Calculated properties

When CdZn3S4 (No. 31) is calculated with HSE06, the formation enthalpy is -0.92 eV atom⁻¹.
When Ag3PS4 (Pmn21) is calculated with r2SCAN+rVV10, the shear modulus of elasticity is 14 GPa and the elastic modulus is 40 GPa.
When TiOS (No. 198) is calculated with r2SCAN, the κph,a (300 K, r2SCAN BTE) is 9.08 W m-1 K-1, the κ_lat,b (300 K, BTE, r2SCAN) is 9.08 W m-1 K-1, the κL along c at 300 K (r2SCAN-BTE) is 9.08 W m-1 K-1, the phonon MFP at 50% of cumulative κL at 300 K from the Boltzmann transport equation with r2SCAN is 25.5 nm, the isotopically pure average lattice thermal conductivity at 300 K (r2SCAN, BTE) is 9.17 W m-1 K-1 and the Γ_4ph/Γ_total of heat-carrying phonons at 300 K (r2SCAN, BTE) is 2.5 %.
When the (10-14) surface of CsMnH3 (R-3m) is calculated with r2SCAN, the valence band maximum below the vacuum level is 2.57 eV.
We ran r2SCAN+rVV10 on Au2(SeO3)2(SeO4) (No. 36) and found that its compression modulus is 43 GPa.
When scheelite zirconium orthogermanate is calculated with r2SCAN, the shear modulus of elasticity is 98 GPa and the elastic modulus is 256 GPa.
We ran anisotropic Eliashberg theory in r2SCAN on TiZnAl2 (No. 123) and found that its anisotropic Eliashberg Tc with the r2SCAN functional (incl. SOC correction, if any) is 0.0 K.
We ran r2SCAN on Sr3Ge2O7 (I4/mmm) (temperature: 300) and found that its lattice contribution to the thermal conductivity at 300 K, maximized over direction (Boltzmann equation, r2SCAN functional) is 9.10 W m-1 K-1, its isotopically pure average lattice thermal conductivity at 300 K (r2SCAN, BTE) is 7.83 W m-1 K-1, its Γ_4ph/Γ_total of heat-carrying phonons at 300 K (r2SCAN, BTE) is 5.9 %, its phonon MFP at 50% of cumulative κL at 300 K from the Boltzmann transport equation with r2SCAN is 31.9 nm, its κph,a (300 K, r2SCAN BTE) is 9.10 W m-1 K-1 and its κ_lat,b (300 K, BTE, r2SCAN) is 9.10 W m-1 K-1.
We ran r2SCANh on Ba(SCN)Cl (P21/m) (remark: without LO-TO splitting) and found that its ω_max(Γ) is 2149 cm⁻¹.
We ran r2SCAN with the gap of HSE06, with independent particles on Al4TiO8 (No. 12) and found that its largest principal refractive index in the long-wavelength limit is 1.86 and its Wemple–DiDomenico oscillator energy is 9.1 eV.
We ran r2SCAN+D4 on Sb2Se (No. 164) and found that its density is 6.10 g/cm³, its decomposition energy (negative if stable) is 22 meV atom⁻¹ and its density of states at the Fermi energy is 0.04 per eV per atom.
We ran PBE0 on magnesium zirconium trioxide (No. 161) and found that its cell volume per atom is 11.4 A^3/atom.
We ran r2SCAN, with independent particles on TaNiP2 (Pnma) and found that its extinction coefficient κ of the film at a wavelength of 248 nm is 2.37 and its film n at 248 nm is 2.97.
We ran r2SCAN on Zn4BeS5 (No. 82) and found that its shear modulus of elasticity is 41 GPa and its elastic modulus is 105 GPa.
When Hg3ZnTe4 (No. 121) (temperature: 300) is calculated with Boltzmann equation in PET-MAD, on a structure that the potential relaxed and DFT didn't, the average κL at 300 K (MLIP, BTE) is 1.06 W m-1 K-1, the κph at 300 K along the most thermally conductive direction, from the BTE using a machine learning potential (MLP) is 1.08 W m-1 K-1, the lowest principal lattice thermal conductivity (LTC) at 300 K from a phonon BTE calculation with a machine learning potential (MLP) is 1.02 W m-1 K-1, the lattice thermal conductivity anisotropy ratio κ_max/κ_min at 300 K (BTE, machine-learned potential) is 1.06, the average isotopically pure lattice thermal conductivity at 300 K (BTE, machine-learning potential) is 1.06 W m-1 K-1 and the mean relative phonon linewidth at 300 K (BTE, machine-learning potential) is 5.71 %.
When Zn3Te2Se (Cc) is calculated with HSE06, the cell volume per atom is 26.9 A^3/atom.
We ran r2SCAN on the (111) surface of Rh3CdB (No. 221) and found that its WF is 5.09 eV.
When TaMnGe (No. 189) is calculated with r2SCAN, the formation enthalpy is -0.34 eV atom⁻¹.
When aluminium monoxycarbide (No. 166) is calculated with r2SCAN, of the electrons alone, at long wavelengths, the birefringence Δn is 0.131 and the refractive index n is 2.320. In experiments on Al2CO (hexagonal, P63mc), the refractive index is 2.16 (at 589 nm, along c).
We ran r2SCAN on the (11-23) surface of Hf3N (R-3c) and found that its surface formation energy is 2.07 J m-2.
We ran HSE06+D3 on Rb2SnO2 (P212121) and found that its calculated Eg^dir is 3.10 eV, its density is 4.68 g/cm³ and its decomposition energy (negative if stable) is -13 meV atom⁻¹.
We ran r2SCAN with the coupling to phonons on CaNi5Si2 (No. 71) and found that its electronic heat capacity coefficient calculated with r2SCAN, after any correction for spin-orbit interaction is 12.65 mJ/(mol K²).
When the (10-12) surface of YCu2P2 (No. 164) is calculated with r2SCAN, the WF is 4.68 eV.
When ZnInAlS4 (No. 160) is calculated with r2SCAN+rVV10, the density is 3.80 g/cm³, the decomposition energy (negative if stable) is 97 meV atom⁻¹ and the cohesive energy of the solid is 3.83 eV atom⁻¹.
When the (310) surface of Ag3AuTe2 (I4132) is calculated with r2SCAN+rVV10 (remark: perhaps lowered by a distortion), the surface formation energy is 0.57 J m-2.
When the (103) surface of CaHgSn2P4 (No. 82) is calculated with r2SCAN+rVV10, the surface formation energy is 0.67 J m-2.
When CaZrSb (P4/nmm) is calculated with r2SCAN, the ρph(300 K) along the best-conducting direction (r2SCAN) is 18.65 μΩ cm.
We ran r2SCAN on Dy3Sc2S7 (No. 12) and found that its shear modulus of elasticity is 47 GPa and its elastic modulus is 119 GPa.
When grossite (monocalcium dialuminate) is calculated with r2SCAN0, the magnetic moment is 0.00 Bohr magnetons per atom.
When LaPd2Ga3 (No. 191) is calculated with PBEsol, the cell volume per atom is 17.9 A^3/atom. In the lab, LaPd2Ga3 (P6/mmm) shows a volume of 18.29 Å³/atom (diffraction).
When MgIr6Al5 (No. 71) is calculated with r2SCAN, the magnetic moment is 0.00 Bohr magnetons per atom.
When PbCd6O8 (No. 225) is calculated with r2SCAN, the cell volume per atom is 13.9 A^3/atom.